Compound & Symmetry & System & Theory & Remark & Result & experimental value \\
\hline
SnHfSr$_{2}$O$_{6}$ & I4/m & - & RPBE & - & calculated band gap 4.37 eV & - \\
Ga$_{2}$InMn$_{9}$ & P$\bar{6}$2m & +1% biaxial strain in the (0001) plane & DFT-PBEsol & doubtful & volume 12.0 Å³/atom & - \\
CaCu5-type lanthanum pentanickel & - & -1% biaxial strain in the (0001) plane & DFT-PBEsol & - & density of states within about 0.2 eV of the Fermi level 0.994 states/eV per atom; spin polarisation near the Fermi level -26.23 %; largest spin moment on one atom 0.306 μB; energy relative to the unstrained cell 2.497 meV/atom; mean in-plane stress, positive in tension -2.855 GPa & - \\
PbLiN & P4$_{2}$/mmc & at 6 GPa & DFT-PBE & - & lattice constant a 3.730 Å; lattice constant c 6.843 Å; density 7.959 g/cm³; mean distance to the nearest neighbour 2.087 Å; shortest distance from Pb to its first shell of neighbours 2.531 Å; longest distance from Pb to its first shell of neighbours 2.531 Å & - \\
FePd (iron palladium) & R$\bar{3}$m & -1% biaxial strain in the (0001) plane & DFT (LDA) & - & magnetic moment 1.54 μB/atom & unstrained FePd (disordered fcc, Fm-3m): saturation moment per atom 1.5 μB (298 K, atomically disordered) \\
SnMn$_{3}$ & I4/mmm & +3.6% biaxial strain in the (001) plane & DFT-PBE & - & density of states within about 0.2 eV of the Fermi level 0.652 states/eV per atom; mean Fermi velocity 2.624 10⁵ m/s; spin polarisation near the Fermi level -59.79 %; largest spin moment on one atom 3.119 μB & unstrained SnMn3 (P63/mmc): ordered moment 2.54 μB (single crystal, for Mn, single-crystal neutron diffraction at 300 K) \\
SiO$_{2}$ (silica) & Fddd & +0.5% uniaxial strain along [100] & DFT-PBEsol & - & electron effective mass 0.52 m_e & SiO2 (amorphous): electron mass 0.5 m_e (film, tunnelling effective mass, thermally grown thin oxide, Fowler-Nordheim tunnelling) \\
Mg2Zn3O5 & Cm & -1.5% biaxial strain in the (001) plane & DFT (r2SCAN) & - & volume 11.7 Å³/atom & - \\
SrHfO3 & Pm-3m & on the lattice of SrTiO3 & DFT-PBE & - & calculated smallest direct gap 4.046 eV & SrHfO3 (Pnma): band gap 6.1 eV (film, spectroscopic ellipsometry) \\
AlGaPSb & P3m1 & - & DFT-PBEsol & - & lattice constant a 4.082 Å; lattice constant c 6.764 Å; density 4.243 g/cm³; mean distance to the nearest neighbour 2.446 Å; shortest distance from P to its first shell of neighbours 2.373 Å; longest distance from P to its first shell of neighbours 2.458 Å & - \\
SnSi$_{4}$Ge$_{5}$ & R3m & -0.75% biaxial strain in the (0001) plane & DFT-PBE & - & density of states within about 0.2 eV of the Fermi level 0.064 states/eV per atom & - \\
InAg$_{2}$Mg & Fm$\bar{3}$m & - & DFT-PBEsol & - & lowest optical phonon at the zone centre (negative if imaginary) 92.53 cm⁻¹ & - \\